First-principles data

With hybrid DFT (HSE06), we obtain for a neutral Ge antisite on the Sr site (Ge_Sr) in Sr₂MnGe₂O₇ [P4̄2₁m] (48-atom simulation cell) a calculated largest energy gap near the Fermi level of 3.381 eV, a calculated E_LUMO − E_HOMO of 3.381 eV, a total spin magnetic moment of the cell of 20 μ_B and a largest on-site spin moment of 4.234 μ_B. When undoped Sr2MnGe2O7 (P-421m) is measured, the band gap is 3.5 eV (powder, diffuse reflectance).
With r2SCAN+D3(BJ)-ATM, we obtain for a neutral vacant Ag site (Va_Ag) in Ba₂AgO₆I [R3̄] (40-atom simulation cell, with respect to the elemental phases) a defect formation enthalpy ΔH_f of 0.7 eV.
Calculations on a neutral Ar interstitial defect (Arᵢ) in RbHgBiBr₆ [P312] (27-atom simulation cell, with respect to the elemental phases) with DFT (r2SCAN) (remark: doubtful: it includes the strain energy of another functional's geometry) yield a defect formation enthalpy ΔH_f of 0.4 eV.
With PET-OMat-S (machine-learned potential), we obtain for the (100) Ag₄Al₅ surface [I4/mmm] (8.6 Å thick) a γ_surf of 0.8 J/m².
Calculations on a substitutional P impurity at the S site (P_S) (next to 1 Hf and 2 Sn) in a sheet of HfSnS₄ (x_P = 6.25%) with HISS (remark: doubtful) yield an ionization potential (IP) of 7.4 eV.
With HSEsol, we obtain for a two-dimensional (2D) nanosheet of NiC₄N₂H₈O₄ [C2/m] (2-layer) an ionization potential (IP) of 6.5 eV.
With PET-MAD-S 1.6+D3(BJ) (machine-learned potential), we obtain for ZnS [C222] a modulus of rigidity (Hill average) of 43.33 GPa, an aggregate Young's modulus Y (VRH) of 112.1 GPa and a Poisson's ratio (Voigt–Reuss–Hill average) of 0.294. As measured, ZnS (F-43m) has a shear modulus of 30.9 GPa (isotropic average of measured elastic constants), a Young's modulus of 87.6 GPa and a Poisson's ratio of 0.32 (295 K, Voigt-Reuss-Hill average of measured elastic constants).
Calculations on the (100) BaCrO₄ surface [I4₁/amd] (11.7 Å thick) with hybrid DFT (HSE06) yield an ionization potential (IP) of 7.9 eV.